{"compound": "GeSiTe2", "space_group": "R3m", "method": "r2SCAN+rVV10", "computed band-gap energy [eV]": 0.18}
{"compound": "AgCd2GaPo4", "space_group": "Pmn21", "method": "r²SCAN", "remark": "without spin-orbit coupling", "computed band-gap energy [eV]": 0.00}
{"compound": "La4InAl3N8", "space_group": "P3121", "method": "HSE06", "computed band-gap energy [eV]": 3.55}
{"compound": "monoclinic SnWMo₂O₈", "space_group": "C2/m, No. 12", "method": "HSE06", "computed band-gap energy [eV]": 2.13}
{"compound": "orthorhombic HgGe₅Si₂SbAs", "space_group": "Imm2, No. 44", "method": "r2SCANh", "computed band-gap energy [eV]": 0.00}
{"compound": "MgSiAs2", "space_group": "P41212", "method": "HSE06", "computed band-gap energy [eV]": 1.75, "observed": "MgSiAs2 (I-42d): optical gap = 1.83 eV (at an unstated temperature)"}
{"compound": "LiTi5N6", "space_group": "C2/m", "method": "PBEsol", "computed band-gap energy [eV]": 0.00}
{"compound": "triclinic Pb₂Ti₃SnW₃O₁₈", "space_group": "P1̄, No. 2", "method": "HSE06", "computed band-gap energy [eV]": 2.76}
{"compound": "cubic Mo₃FeNi₂N", "space_group": "Fd3̄m, No. 227", "method": "r²SCAN", "computed band-gap energy [eV]": 0.00}
{"compound": "monoclinic LiBaMgGaGeN₄", "space_group": "P2/m, No. 10", "method": "r²SCAN", "computed band-gap energy [eV]": 1.70}
{"compound": "orthorhombic GeSe", "space_group": "Cmcm, No. 63", "method": "HSE06 with spin-orbit coupling", "computed band-gap energy [eV]": 0.34, "observed": "GeSe (Pnma): band gap = 1.13 eV (single crystal, room-temperature absorption)"}
{"compound": "monoclinic ZnBe₂Se₃", "space_group": "Cc, No. 9", "method": "DD-RSH-CAM with spin-orbit coupling", "computed band-gap energy [eV]": 3.81}
{"compound": "orthorhombic Ru₂ZnB₂", "space_group": "Cmmm, No. 65", "method": "HSE06", "computed band-gap energy [eV]": 0.00}
{"compound": "tetragonal Zr₂Nb₂In", "space_group": "P4/nmm, No. 129", "method": "PBEsol", "computed band-gap energy [eV]": 0.00}
{"compound": "MgVS2", "space_group": "R-3m", "method": "HSE06", "computed band-gap energy [eV]": 2.91}
{"compound": "monoclinic Lu₂Si₂O₇", "space_group": "C2/m, No. 12", "method": "DD-r2SCANH with spin-orbit coupling", "computed band-gap energy [eV]": 8.25, "observed": "optical gap = 7.15 eV (10 K, exciton peak in synchrotron VUV luminescence excitation)"}
{"compound": "tetragonal CuCdBeGaTe₄", "space_group": "I4̄, No. 82", "method": "HSE06", "computed band-gap energy [eV]": 1.76}
{"compound": "tetragonal Zn₂GeTe₄", "space_group": "I4̄, No. 82", "method": "HSE06", "computed band-gap energy [eV]": 0.96}
{"compound": "monoclinic Sr₂Bi₂O₅", "space_group": "P2₁/m, No. 11", "method": "DD-r2SCANH with spin-orbit coupling", "computed band-gap energy [eV]": 4.05}
{"compound": "trigonal MgNbTe₂Cl", "space_group": "P3m1, No. 156", "method": "HSE06+D3", "computed band-gap energy [eV]": 1.13}
{"compound": "monoclinic Cd₄In₈Sn₄AsP₁₅", "space_group": "Cm, No. 8", "method": "HSE06", "computed band-gap energy [eV]": 1.24}
{"compound": "monoclinic HgZn₄Te₅", "space_group": "P2₁, No. 4", "method": "HSE06", "computed band-gap energy [eV]": 1.80}
{"compound": "orthorhombic SrGa₂O₄", "space_group": "Pmmn, No. 59", "method": "HSE06", "computed band-gap energy [eV]": 4.76, "observed": "SrGa2O4 (phase not stated): optical gap = 4.7 eV (optical absorption)"}
{"compound": "tetragonal NaMg₇V₂O₉F", "space_group": "P4/mmm, No. 123", "method": "HSE06", "computed band-gap energy [eV]": 2.21}